Measurements on SiC (3C, F-43m) find a Debye temperature of 1200 K (quoted as acoustic-phonon Debye temperature, approximate). Measurements on SiC (phase not stated) find a Young's modulus of 420 GPa (ceramic), a Poisson's ratio of 0.19 (ceramic, sintered), a longitudinal speed of sound of 12200 m/s (ceramic, density 3.1 g/cm3, acoustic microscopy pulse echo) and a transverse speed of sound of 7.5 km/s (ceramic, 298 K, hot-pressed). Measurements on SiC (α, P63mc) find a shear modulus of 191 GPa (ceramic, extrapolated to zero porosity).
Q: What does WC give for wurtzite SiC?
A: The Voigt–Reuss–Hill shear modulus is 184.4 GPa, the modulus of elasticity (Hill average) is 431.7 GPa, the Hill-averaged Poisson ratio is 0.171, the polycrystalline longitudinal sound velocity is 12.11 km/s, the polycrystalline transverse sound velocity is 7.631 km/s and the Debye temperature Θ<sub>D</sub> from the average sound velocity is 1141 K.

Q: What does DFT-PBEsol give for Ge<sub>2</sub>SnSiO<sub>8</sub> in P1?
A: The Voigt–Reuss–Hill shear modulus is 16.20 GPa, the modulus of elasticity (Hill average) is 39.89 GPa, the highest Gamma-point phonon wavenumber of the calculated cell is 1007 cm⁻¹, the Hill-averaged Poisson ratio is 0.232, the polycrystalline longitudinal sound velocity is 3.697 km/s and the polycrystalline transverse sound velocity is 2.185 km/s.

Task: estimate the DFT-PBEsol result for GaAl<sub>2</sub>B<sub>2</sub>N<sub>5</sub> in Cm.
Answer: Voigt–Reuss–Hill shear modulus 159.4 GPa and modulus of elasticity (Hill average) 394.0 GPa

In experiments on Si (Fd-3m), the shear modulus is 66.2 GPa, the Young's modulus is 165 GPa, the C11 is 165.8 GPa (single crystal, 300 K), the C12 is 64 GPa (single crystal, 300 K) and the C44 is 80 GPa (cubic, single crystal, 298 K, adiabatic).
Q: What does SevenNet-l3i5 (machine-learned potential) give for diamond cubic Si?
A: The Voigt–Reuss–Hill shear modulus is 48.14 GPa, the modulus of elasticity (Hill average) is 123.1 GPa, the stiffness matrix element C11 is 141.9 GPa, the stiffness matrix element C12 is 67.77 GPa and the stiffness matrix element C44 is 57.34 GPa.

Task: estimate the MACE-MPA-0 (machine-learned potential) result for HfAl4NbC6 in C2/m.
Answer: Voigt–Reuss–Hill shear modulus 72.77 GPa, modulus of elasticity (Hill average) 191.2 GPa, highest Gamma-point phonon wavenumber of the calculated cell 630.2 cm⁻¹, E<sub>mix</sub> (ref. Hf<sub>5</sub>NbC<sub>6</sub> and Al<sub>5</sub>NbC<sub>6</sub>, both C2/m) 49.89 meV atom⁻¹, Hill-averaged Poisson ratio 0.314 and polycrystalline longitudinal sound velocity 6.828 km/s

Task: estimate the MACE-MPA-0 (machine-learned potential) result for ZrGeO<sub>4</sub> in Cmmm.
Answer: Voigt–Reuss–Hill shear modulus 96.35 GPa and modulus of elasticity (Hill average) 248.4 GPa

Measurements on Ge (Fd-3m) find a shear modulus of 53.82 GPa (cubic, 298 K), a Young's modulus of 130 GPa, a C11 of 128.9 GPa (cubic, single crystal), a C12 of 49.23 GPa, a C44 of 67 GPa (cubic, single crystal, 298 K, adiabatic) and a Poisson's ratio of 0.28.
Task: estimate the DFT (LDA) result for Ge-I.
Answer: Voigt–Reuss–Hill shear modulus 55.90 GPa, modulus of elasticity (Hill average) 133.8 GPa, stiffness matrix element C11 129.4 GPa, stiffness matrix element C12 45.57 GPa, stiffness matrix element C44 67.81 GPa and Hill-averaged Poisson ratio 0.197

Task: estimate the rigid-ion Morse (force field) result for Ba2ZrTiO6 in Fm-3m.
Answer: Voigt–Reuss–Hill shear modulus 89.40 GPa, modulus of elasticity (Hill average) 228.1 GPa, E<sub>mix</sub> (ref. BaZrO<sub>3</sub> and BaTiO<sub>3</sub>, both Pm-3m) -9.633 meV atom⁻¹, Hill-averaged Poisson ratio 0.276, polycrystalline longitudinal sound velocity 6.840 km/s and polycrystalline transverse sound velocity 3.805 km/s

In the lab, MgSiO3 (Pbca) shows a Debye temperature of 732 K (single crystal, from elastic constants, mean sound speed from measured single-crystal elastic constants). In the lab, MgSiO3 (enstatite, orthorhombic pyroxene) shows a shear modulus of 75.7 GPa (298 K, isotropic average). In the lab, MgSiO3 (orthorhombic) shows a Poisson's ratio of 0.216 (single crystal, 298 K, Hill average from single-crystal elastic constants, Brillouin scattering). In the lab, MgSiO3 (perovskite, Pnma) shows a longitudinal speed of sound of 11.04 km/s (298 K, Brillouin scattering) and a transverse speed of sound of 6.69 km/s (298 K). In the lab, MgSiO3 (phase not stated) shows a Young's modulus of 90 GPa (ceramic).
Q: What does SevenNet-0+D3(BJ) (machine-learned potential) give for MgSiO<sub>3</sub> in C2/m?
A: The Voigt–Reuss–Hill shear modulus is 81.97 GPa, the modulus of elasticity (Hill average) is 199.7 GPa, the Hill-averaged Poisson ratio is 0.218, the polycrystalline longitudinal sound velocity is 8.265 km/s, the polycrystalline transverse sound velocity is 4.964 km/s and the Debye temperature Θ<sub>D</sub> from the average sound velocity is 758.2 K.

Task: estimate the SevenNet-l3i5 (machine-learned potential) result for TiIrO<sub>4</sub> in Cmmm.
Answer: Voigt–Reuss–Hill shear modulus 77.48 GPa and modulus of elasticity (Hill average) 209.2 GPa

Task: estimate the SevenNet-0 (machine-learned potential) result for TaNb<sub>3</sub>N<sub>4</sub> in C2.
Answer: Voigt–Reuss–Hill shear modulus 145.8 GPa, modulus of elasticity (Hill average) 379.4 GPa, highest Gamma-point phonon wavenumber of the calculated cell 544.3 cm⁻¹, E<sub>mix</sub> (ref. NbN and TaN, both I41md) -5.208 meV atom⁻¹, Hill-averaged Poisson ratio 0.301 and polycrystalline longitudinal sound velocity 7.275 km/s

Task: estimate the PET-OMat-S (machine-learned potential) result for YSc<sub>3</sub>In<sub>2</sub>N<sub>6</sub> in Pmm2.
Answer: Voigt–Reuss–Hill shear modulus 104.6 GPa and modulus of elasticity (Hill average) 261.1 GPa

Task: estimate the PET-OMat-S (machine-learned potential) result for MgCdCo<sub>4</sub>O<sub>8</sub> in F-43m.
Answer: Voigt–Reuss–Hill shear modulus 57.97 GPa, modulus of elasticity (Hill average) 157.5 GPa, highest Gamma-point phonon wavenumber of the calculated cell 740.6 cm⁻¹ and E<sub>mix</sub> (ref. CdCo<sub>2</sub>O<sub>4</sub> and MgCo<sub>2</sub>O<sub>4</sub>, both Fd-3m) 14.16 meV atom⁻¹

Task: estimate the PET-OMat-S (machine-learned potential) result for CoAuSi<sub>2</sub> in Pmn2<sub>1</sub>.
Answer: Voigt–Reuss–Hill shear modulus 28.78 GPa and modulus of elasticity (Hill average) 80.94 GPa

As measured, CdGeAs2 (I-42d) has a shear modulus of 29.5 GPa, a Young's modulus of 74 GPa, a C11 of 98 GPa (single crystal), a C12 of 60.5 GPa (single crystal), a C13 of 59.7 GPa (chalcopyrite, single crystal, 290 K, ultrasonic wave velocity) and a C33 of 83.4 GPa (tetragonal, single crystal, 298 K).
Q: What does DFT-r2SCAN give for chalcopyrite CdGeAs<sub>2</sub>?
A: The Voigt–Reuss–Hill shear modulus is 30.85 GPa, the modulus of elasticity (Hill average) is 79.26 GPa, the stiffness matrix element C11 is 92.37 GPa, the stiffness matrix element C12 is 46.04 GPa, the stiffness matrix element C13 is 48.69 GPa and the stiffness matrix element C33 is 81.17 GPa.

Q: What does PET-MAD-S 1.6 (machine-learned potential) give for Na<sub>4</sub>MoWO<sub>8</sub> in F-43m?
A: The Voigt–Reuss–Hill shear modulus is 31.52 GPa, the modulus of elasticity (Hill average) is 80.14 GPa, the highest Gamma-point phonon wavenumber of the calculated cell is 918.0 cm⁻¹, the Hill-averaged Poisson ratio is 0.271, the polycrystalline longitudinal sound velocity is 4.744 km/s and the polycrystalline transverse sound velocity is 2.658 km/s.

Q: What does MACE-MPA-0 (machine-learned potential) give for Sn<sub>2</sub>SiHfO<sub>8</sub> in Pmmm?
A: The Voigt–Reuss–Hill shear modulus is 95.83 GPa, the modulus of elasticity (Hill average) is 248.0 GPa and the highest Gamma-point phonon wavenumber of the calculated cell is 837.7 cm⁻¹.

Task: estimate the PET-OMat-S (machine-learned potential) result for CrMoCN in P3m1.
Answer: Voigt–Reuss–Hill shear modulus 195.7 GPa, modulus of elasticity (Hill average) 482.9 GPa, stiffness matrix element C11 471.3 GPa, stiffness matrix element C12 132.6 GPa, stiffness matrix element C13 226.5 GPa and stiffness matrix element C33 697.8 GPa

Q: What does PET-OMAD-S (machine-learned potential) give for Ta<sub>3</sub>NbV<sub>2</sub>N<sub>6</sub> in P3?
A: The Voigt–Reuss–Hill shear modulus is 167.8 GPa, the modulus of elasticity (Hill average) is 423.3 GPa, the highest Gamma-point phonon wavenumber of the calculated cell is 724.0 cm⁻¹ and the E<sub>mix</sub> (ref. TaNbN<sub>2</sub> and TaVN<sub>2</sub>, both P31m) is 4.309 meV atom⁻¹.

Q: What does SevenNet-l3i5 (machine-learned potential) give for W<sub>2</sub>MoGe<sub>2</sub>Si<sub>4</sub> in Imm2?
A: The Voigt–Reuss–Hill shear modulus is 94.41 GPa, the modulus of elasticity (Hill average) is 247.5 GPa, the Hill-averaged Poisson ratio is 0.311, the polycrystalline longitudinal sound velocity is 6.069 km/s, the polycrystalline transverse sound velocity is 3.181 km/s and the Debye temperature Θ<sub>D</sub> from the average sound velocity is 436.8 K.

Q: What does r2SCAN+D3(BJ) give for Na4H3F in Pm-3m?
A: The Voigt–Reuss–Hill shear modulus is 26.03 GPa, the modulus of elasticity (Hill average) is 61.60 GPa, the E<sub>mix</sub> (ref. NaF and NaH, both Fm-3m) is 6.794 meV atom⁻¹, the Hill-averaged Poisson ratio is 0.183, the polycrystalline longitudinal sound velocity is 6.048 km/s and the polycrystalline transverse sound velocity is 3.766 km/s.

Task: estimate the MACE-MPA-0 (machine-learned potential) result for AuCu<sub>3</sub>Sn<sub>4</sub> in P-3m1.
Answer: Voigt–Reuss–Hill shear modulus 21.99 GPa, modulus of elasticity (Hill average) 59.81 GPa, stiffness matrix element C11 94.32 GPa, stiffness matrix element C12 67.57 GPa, stiffness matrix element C13 48.90 GPa and stiffness matrix element C33 122.5 GPa

Q: What does EAM (force field) give for Co<sub>2</sub>PtPdNi<sub>8</sub> in Pm?
A: The Voigt–Reuss–Hill shear modulus is 67.08 GPa, the modulus of elasticity (Hill average) is 179.6 GPa, the highest Gamma-point phonon wavenumber of the calculated cell is 299.5 cm⁻¹, the Hill-averaged Poisson ratio is 0.338, the polycrystalline longitudinal sound velocity is 5.067 km/s and the polycrystalline transverse sound velocity is 2.505 km/s.

Task: estimate the PET-OMat-S (machine-learned potential) result for Ta<sub>4</sub>Nb<sub>2</sub>CN<sub>5</sub> in Pm.
Answer: Voigt–Reuss–Hill shear modulus 169.0 GPa and modulus of elasticity (Hill average) 426.1 GPa